Computed values

In4AlGa3P8 [#156] by DFT-PBEsol → cell volume per atom 23 Å^3/atom
Sr2ZrTiO6 [#83] by DFT-PBEsol → density ρ 5.309 g/cm³, avg. NN distance rNN 2.110 Å, unit-cell edge length a 5.613 Å, cell parameter along the c axis 4.074 Å, mean Ti–neighbor distance (6 nearest neighbors) 1.978 Å, mean Zr–neighbor distance (6 nearest neighbors) 2.064 Å
ScAlTaNbO8 [P2] by MACE-MPA-0 (machine-learned potential) → GH 70.33 GPa, isotropic Young's modulus in the Voigt–Reuss–Hill (VRH) scheme 187.2 GPa, maximum phonon frequency at Γ (simulation cell) 793.9 cm^-1, mixing enthalpy with respect to P2 Sc2TaNbO8 and P2 Al2TaNbO8 16.68 meV per atom
Ta3Nb [#225] by DFT-PBEsol → longitudinal sound velocity vl (polycrystalline) 4.385 km s⁻¹, transverse acoustic velocity vT in polycrystalline form 2.075 km s⁻¹, Debye temperature from elastic constants 267.1 K; vs measured: Nb0.25Ta0.75 (alloy, Im-3m): Debye temperature 260 K
In2NSb [#160] by DFT-PBEsol → cell volume per atom 23 Å^3/atom
SiC (carborundum) [#44], neutral V_Si center, 32-atom supercell at +2.25% equibiaxial strain parallel to (110), Si-rich growth conditions by DFT-PBE → E_form 7.4 eV
BN (boron nitride) [#187], two-dimensional (2D) nanosheet, layer count 4 by PBE0 → calculated Eg 6.4 eV; vs measured: BN (P-6m2): optical gap 6.1 eV (film, 1 layer, 10 K, deep-UV reflectance and photoluminescence)
WMo2 [Fmmm], (001) surface, 6.7 Å film by DFT-PBEsol → average DOS within approximately ±0.2 eV of the Fermi level 0.969 states/eV per atom
α-cristobalite GeO2 [P41212], (001) surface, 7.2 Å film by DFT-PBEsol → E_surf 1.6 J/m^2
In2PSb [P-4m2], neutral In-on-Sb antisite, 32-atom cell, from the pure elements by DFT-PBEsol → E_form 1.4 eV
NbRu2Al [#123] by DFT (LDA) → average DOS within approximately ±0.2 eV of the Fermi level 0.302 states/eV per atom, ⟨vF⟩ 4.530 10⁵ m/s
β-MoSi2 [P6222], (0001) surface, 13.1 Å film by PW91 → E_vac − EF 4.2 eV; vs measured: MoSi2 (I4/mmm): work function 4.73 eV
ZrCuSi2 [#129], (1 0 0) surface plane, film 5.5 angstroms in thickness by DFT-PBE (remark: doubtful: it includes the strain energy of another functional's geometry) → E_surf 1.9 J/m^2
Ba2SrZr2SnO9 [#65], N_O center (site 2 of 4), 1 out of 18 by DFT-PBE → total spin magnetic moment of the cell 1 Bohr magnetons, largest atomic spin magnetic moment 0.584 Bohr magnetons
Ru, (0001) film, about 13 Å thick by LDA (VWN) → average DOS within approximately ±0.2 eV of the Fermi level 0.967 states/eV per atom
fcc Fe [Fm-3m] by DFT-PBE → average DOS within approximately ±0.4 eV of the Fermi level 1.582 states/eV per atom, near-EF spin polarization 14.25 %, largest atomic spin magnetic moment 1.043 Bohr magnetons, orientationally averaged unscreened plasma frequency 7.645 eV, directionally averaged resistivity–mean free path product 3.669 10⁻¹⁶ Ω m²; vs measured: ordered moment 0.7 μB (γ, for Fe, neutron diffraction); Fe (Im-3m): plasma energy 4.09 eV (Drude fit by eye to infrared optical constants)
AlN (aluminium nitride) [#216], (1 1 0) surface plane, film 15.5 angstroms in thickness by DFT-r2SCAN → electron affinity 2.5 eV; vs measured: AlN (wurtzite, P63mc): electron affinity 1.9 eV (298 K)
GeSi2N4 [#11], neutral V_N center (site 3 of 4), 28-atom supercell, referenced to the pure elements by DFT-PBEsol (remark: doubtful) → E_form 5.2 eV
AgAu3 [#164] by EAM (force field) → maximum phonon frequency at Γ (simulation cell) 140.1 cm^-1, mixing enthalpy (reference states: Au and Ag, both in space group P63/mmc) -9.919 meV per atom
Si2C [Fd-3m], (001) surface, 10.1 Å film by DFT-PBEsol → avg. NN distance rNN 2.001 Å, geometric slab thickness excluding atomic radii 8.035 Å, min. internuclear distance 1.980 Å
InGaPAs [#156] by DFT-PBEsol → unit-cell edge length a 4.068 Å, cell parameter along the c axis 6.703 Å, density ρ 5.020 g/cm³, avg. NN distance rNN 2.430 Å, min. internuclear distance 2.361 Å
Al2SeS, sheet by DFT-r2SCAN → electron affinity 3.4 eV
ScCd3 [#194], neutral V_Sc center, in the cadmium-rich limit, using a cell of 24 atoms by DFT-PBE (remark: doubtful: it includes the strain energy of another functional's geometry) → E_form 0.4 eV
Ge3Si2C [#44], (1 0 0) surface plane, film 5.5 angstroms in thickness by PW91 → calculated Eg 0.0 eV
Pb2CGe [#160], (11-20) surface plane, film 6.1 angstroms in thickness by DFT-PBEsol → average DOS within approximately ±0.2 eV of the Fermi level 0.319 states/eV per atom
Mg4S3Te [Pm] by PBE+D3 (remark: doubtful) → harmonic mean of the directional hole effective masses 0.695 m0
TiTa2NbC4 [#160], (11-20) surface plane, film 6.3 angstroms in thickness by DFT-PBE → avg. NN distance rNN 2.106 Å, geometric slab thickness excluding atomic radii 4.762 Å, min. internuclear distance 2.040 Å
matlockite-type BaFI [P4/nmm], neutral I interstitial, 24-atom cell, from the pure elements by DFT-PBE (remark: doubtful: it includes the strain energy of another functional's geometry) → E_form 3.8 eV
rutile-type iridium(IV) oxide, neutral N_i center, in the oxygen-rich limit, using a cell of 24 atoms by DFT-PBEsol → E_form 3.6 eV
Na2Te (disodium telluride), slab model of the (110) surface, thickness: approx. 8 Å by DFT-PBE → electron affinity 2.7 eV
RbAlHf2S6 [#123] by DFT-PBE → cell volume per atom 26 Å^3/atom
AlIn2GaO6 [P-6m2], Sn substituting for In, 1 in 6 by DFT (LDA) (remark: doubtful: it includes the strain energy of another functional's geometry) → energy of substitution 1.3 eV